Within HSE12s, TiCoAgAl [I-4m2] (remark: doubtful: it relaxed to a cell whose proportions differ from the given one's by over 8%) is found to have a volume of 14.6 Å³/atom. SnMgAs2 [Cm] was studied in PET-MAD-S 1.6 (machine-learned potential), where its formation energy equals -0.36 eV/atom. NbW [Cmmm] was studied in PET-OMAD-S (machine-learned potential), where its formation energy equals -0.02 eV/atom. MnY2Mg2S6 [C2/m] (cell parameters taken from Mg2Sc2MnS6) was studied in DFT (r2SCAN), where its net magnetic moment equals 0.45 μB/atom. Within PET-OMat-S (machine-learned potential), CoIrZr [Imma] (under biaxial strain of -1.5% in the (010) plane) is found to have a volume of 15.1 Å³/atom. Within G0W0+BSE, Sc2VAsO8 [Amm2] (+2.25% biaxial strain in the (001) plane) is found to have a binding energy of the lowest direct exciton of 1.226 eV, an energy of the lowest bright exciton of 4.477 eV, a reflectance at 589 nm of 11.08 % and a refractive index at 589 nm of 1.998. When unstrained In2Si2O7 (C2/m) is measured, the volume is 11.89 Å³/atom (300 K, diffraction). Within GAM, indium pyrosilicate [Fd-3m] (under biaxial strain of -1% in the (001) plane) is found to have a volume of 9.8 Å³/atom. Sn3NO4F3 [R3] was studied in SevenNet-l3i5 (machine-learned potential), where its formation energy equals -1.35 eV/atom. Pr2SeH4 [R-3m] was studied in MACE-MPA-0 (machine-learned potential), where its shear modulus (Hill average) equals 47.94 GPa, its Young's modulus (Hill average) equals 118.3 GPa, its elastic constant C11 equals 162.3 GPa, its elastic constant C12 equals 45.15 GPa, its elastic constant C13 equals 28.25 GPa and its elastic constant C33 equals 141.4 GPa. Within DFT (PBEsol), Sn6CuAu3Ni2 [P-31c] (pressurized to 12 GPa) is found to have a volume of 17.8 Å³/atom. WNbTa2Se8 [Pmm2] (under biaxial strain of +3% in the (010) plane) was studied in r2SCAN+rVV10, where its volume equals 23.2 Å³/atom. Within WC, AlY3N [Pm-3m] is found to have a density of states within about 0.2 eV of the Fermi level of 0.381 states/eV per atom. Experimentally, NaCl (Fm-3m) has a volume of 22.43 Å³/atom (298 K, diffraction). common salt [R3m] was studied in DFT (r2SCAN), where its volume equals 29.1 Å³/atom. AlRe8Ti3 [P3m1] (+3% biaxial strain in (0001), no Poisson relaxation) was studied in DFT (PBEsol) (remark: doubtful: the average over energy may be far from the value at the Fermi level itself, and can even change the other way), where its density of states within about 0.4 eV of the Fermi level equals 0.868 states/eV per atom. Ca4PS2Cl [I4/mmm] was studied in hybrid DFT (HSE06), where its volume equals 24.0 Å³/atom. Al4InPAs4 [R3m] was studied in MACE-MPA-0 (machine-learned potential) (remark: without LO-TO splitting), where its highest zone-center phonon frequency equals 413 cm-1. Within DFT (PBEsol), Co2Pt2NiAl5 [Amm2] (+2.4% uniaxial strain along [010]) is found to have a density of states within about 0.2 eV of the Fermi level of 0.480 states/eV per atom, a spin polarisation near the Fermi level of 6.39 %, an energy relative to the unstrained cell of 1.713 meV/atom and a uniaxial stress, positive in tension of 2.225 GPa. carbon ditelluride [P42/mnm] was studied in r2SCAN+D3(BJ), where its computed band gap equals 0.87 eV. ilmenite-type ZnSnO3 [R-3] (at 10 GPa) was studied in hybrid DFT (HSE06), where its volume equals 10.9 Å³/atom. Al4CoZnO8 [F-43m] was studied in hybrid DFT (HSE06), where its largest spin moment on one atom equals 2.689 μB. SnNa2BrI3 [I4mm] was studied in hybrid DFT (HSE06), where its volume equals 43.8 Å³/atom. MnFePtNi [P4mm] was studied in DFT (PBEsol) (remark: not the ground state), where its net magnetic moment equals 1.90 μB/atom. dichromium carbide [Fddd] (under biaxial strain of -3% in the (001) plane) was studied in MACE-MPA-0 (machine-learned potential), where its energy relative to the unstrained cell equals 38.82 meV/atom and its mean in-plane stress, positive in tension equals -25.09 GPa. In8Cu2AuPd [I4/mmm] was studied in optB86b-vdW, where its density of states within about 0.4 eV of the Fermi level equals 0.366 states/eV per atom. Within WC, HgCd3S2Te2 [Pmm2] (remark: doubtful: it includes the strain energy of another functional's geometry) is found to have a formation energy of -0.39 eV/atom. As measured, InSb (F-43m) has a volume of 34.12 Å³/atom (diffraction). Within DFT (PBEsol), wurtzite InSb [P63mc] is found to have a volume of 34.5 Å³/atom. Within DFT (PBEsol), ScY2La3O9 [P3m1] (remark: doubtful) is found to have a hole mass (harmonic mean over directions) of 4.875 m_e. Pt5NiZn4 [P4/mmm] was studied in WC, where its formation energy equals -0.45 eV/atom. TiV2Si2C5 [P3m1] (under biaxial strain of +1% in the (0001) plane) was studied in rSCAN (remark: doubtful: the average over energy may be far from the value at the Fermi level itself, and can even change the other way), where its density of states within about 0.2 eV of the Fermi level equals 0.415 states/eV per atom. HgCaGe [P63/mmc] was studied in DFT (LDA), where its computed band gap equals 0.00 eV. Within SevenNet-0 (machine-learned potential), SrTe3 [P-421m] (pressurized to 1 GPa) (remark: doubtful) is found to have a volume of 32.6 Å³/atom. In experiments on BiS2 (monoclinic high-pressure phase, C2/m), the band gap is 1.1 eV (powder, UV-Vis-NIR spectroscopy). bismuth disulfide [C2/m] (cell parameters taken from SbS2) was studied in M08-HX, where its computed band gap equals 3.34 eV.